Simulation summary

Compound & Space group & System & measured & Theory & Cell volume per atom [Å3/atom] \\
\hline
tetragonal MgV$_{3}$O$_{4}$ & I4/mmm, no. 139 & - & - & r2SCAN+U & 10 \\
tetragonal Nb$_{4}$Ni$_{14}$PbSb$_{2}$ & I4/mmm, no. 139 & - & - & DFT (r2SCAN) & 14 \\
orthorhombic SrIrAl$_{4}$ & Pmma, no. 51 & - & - & DFT (r2SCAN) & 20 \\
monoclinic TaSbO$_{5}$ & P2$_{1}$/c, no. 14 & - & - & DFT (r2SCAN) & 12 \\
MnTa2O6 & P42/mnm & - & MnTa2O6 (Pbcn): volume = 11.71 Å³/atom (diffraction) & hybrid DFT (HSE06) & 12 \\
monoclinic PtGe$_{3}$O$_{8}$ & C2/m, no. 12 & - & - & DFT-PBEsol & 10 \\
cubic MgHfN$_{2}$ & Fd$\bar{3}$m, no. 227 & NSP calculation & - & hybrid DFT (HSE06) & 11 \\
rhombohedral Li$_{5}$Zn$_{2}$N$_{3}$ & R3m, no. 160 & - & - & DFT (r2SCAN) & 10 \\
tetragonal RhTiVO$_{6}$ & P4$_{2}$nm, no. 102 & - & - & r2SCAN+U & 10 \\
monoclinic Hf$_{3}$Pb$_{2}$CN & P2$_{1}$/m, no. 11 & - & - & DFT (r2SCAN) & 19 \\
hexagonal PaCo$_{2}$Zn & P6$_{3}$/mmc, no. 194 & - & - & DFT (r2SCAN) & 16 \\
Ca7Zn16SiSb16 & C2/m & - & - & HSEsol & 24 \\